DFT results

Within PET-OMat-S (machine-learned potential), β-WSi$_2$ (-2.4% biaxial strain parallel to (0001)) is found to have a volume per atom of 13.2 A^3/atom. As measured, unstrained WSi2 (I4/mmm) has a volume of 13.48 Å³/atom (diffraction).

Mg$_2$GeZnO$_4$ in P4mm was studied in SevenNet-l3i5 (machine-learned potential), where its volume per atom equals 12.3 A^3/atom.

BaI$_2$ in P$\bar{6}$2m was studied in DFT-PBE, where its volume per atom equals 43.0 A^3/atom. In the lab, BaI2 (Pnma) shows a volume of 42.18 Å³/atom (diffraction).

HfPtSi$_4$ in Amm2 (pressurized to 4 GPa) was studied in DFT-PBE, where its volume per atom equals 15.0 A^3/atom.

Within AM05, ordered Sn$_{0.25}$Si$_{0.75}$ in R3m (+1.5% axial strain in the [11$\bar{2}$0] direction) is found to have a volume per atom of 23.9 A^3/atom.

Within PET-OMat-S (machine-learned potential), Sn3Si5Ge8 in Cm (Cm order with 29% unlike pairs) is found to have a volume per atom of 24.7 A^3/atom.

Within MACE-MPA-0 (machine-learned potential), K$_2$AgGaH$_6$ in Fm$\bar{3}$m (pressurized to 3 GPa) is found to have a volume per atom of 11.7 A^3/atom.

Within PBE+D3(BJ), SnPtS$_4$ in P2/m (+2% biaxial strain parallel to (100)) is found to have a volume per atom of 20.2 A^3/atom.

Within DFT (LDA), In2NSb in R3m is found to have a volume per atom of 23.1 A^3/atom.

CrFeNiCu in P4mm was studied in DFT-PBEsol, where its volume per atom equals 11.0 A^3/atom.

HgS in P6$_3$mc was studied in DFT-r2SCAN, where its volume per atom equals 26.3 A^3/atom. Experiment gives HgS (F-43m) a volume of 25.05 Å³/atom (diffraction).

Within DFT-PBE, Li$_3$Sb in Fm$\bar{3}$m is found to have a volume per atom of 17.6 A^3/atom. Experimentally, it has a volume of 17.75 Å³/atom (diffraction).

Within DFT-PBEsol, B$_2$Al$_3$As$_3$Sb$_2$ in R3m is found to have a volume per atom of 21.1 A^3/atom.

Within GFN1-xTB (tight binding), WMoS2Se2 in P-6m2 (+1% uniaxial strain along [1-100]) (remark: doubtful: it relaxed to a cell whose proportions differ from the given one's by over 8%) is found to have a volume per atom of 18.3 A^3/atom.

Within DFT-PBEsol, TiNiSi$_4$ in P2/c is found to have a volume per atom of 13.1 A^3/atom.

Within DFT-PBE, marcasite-type RuTe$_2$ (+2.4% axial strain in the [100] direction) is found to have a volume per atom of 23.9 A^3/atom. Experimentally, unstrained RuTe2 (Pnnm) has a volume of 22.66 Å³/atom (diffraction).

Within AM05, LiAsZr$_2$O$_6$ in P4/mmm is found to have a volume per atom of 13.4 A^3/atom.

Within MACE-MPA-0 (machine-learned potential), IrCoNiSi$_6$ in I4mm (pressurized to 12 GPa) is found to have a volume per atom of 13.2 A^3/atom.

Within PET-MAD-S 1.6 (machine-learned potential), Al$_3$B$_2$P$_3$Sb$_2$ in R3m (pressurized to 4 GPa) is found to have a volume per atom of 18.8 A^3/atom.

Within DFT-PBE, ordered Hf$_{0.5}$Zr$_{0.5}$ in P$\bar{6}$m2 is found to have a volume per atom of 22.9 A^3/atom.

NaI in Fm-3m was studied in MS2, where its volume per atom equals 33.5 A^3/atom. As measured, it has a volume of 33.90 Å³/atom (diffraction).

Within DFT-PBEsol, WRu$_2$Al in P4/mmm is found to have a volume per atom of 13.9 A^3/atom.

Within SevenNet-l3i5 (machine-learned potential), CrMoN$_2$ in Cm (+2.4% biaxial strain parallel to (100)) is found to have a volume per atom of 9.6 A^3/atom.

Within MACE-MPA-0 (machine-learned potential), Ti2CS in P63/mmc is found to have a volume per atom of 12.6 A^3/atom. As measured, it has a volume of 12.49 Å³/atom (diffraction).

Within RPBE, Al$_2$GaNP$_2$ in P3m1 (pressurized to 4.5 GPa) is found to have a volume per atom of 17.3 A^3/atom.

Ge-I was studied in DFT-PBEsol, where its volume per atom equals 22.8 A^3/atom. Measurements on it find a volume of 22.64 Å³/atom (298 K, diffraction).

AuNiSe2 in Amm2 (at 3 GPa) was studied in SevenNet-0 (machine-learned potential), where its volume per atom equals 21.2 A^3/atom.

Within DFT-r2SCAN, La$_2$ScAl$_3$O$_9$ in P$\bar{3}$m1 is found to have a volume per atom of 10.4 A^3/atom.

Within DFT-PBE, Al3Fe in Pm-3m (remark: doubtful) is found to have a volume per atom of 13.7 A^3/atom.

Sc$_5$AlN$_6$ in C2/m (+1% axial strain in the [100] direction) was studied in SevenNet-0+D3(BJ) (machine-learned potential), where its volume per atom equals 10.7 A^3/atom.

Within GFN1-xTB (tight binding), In$_2$Ga$_3$AlP$_6$ in Cm (pressurized to 6 GPa) (remark: doubtful: it relaxed to a cell whose proportions differ from the given one's by over 8%) is found to have a volume per atom of 18.9 A^3/atom.

Ca$_6$MgTl in R$\bar{3}$m (+1.5% biaxial strain parallel to (0001)) was studied in DFT-PBEsol, where its volume per atom equals 33.9 A^3/atom.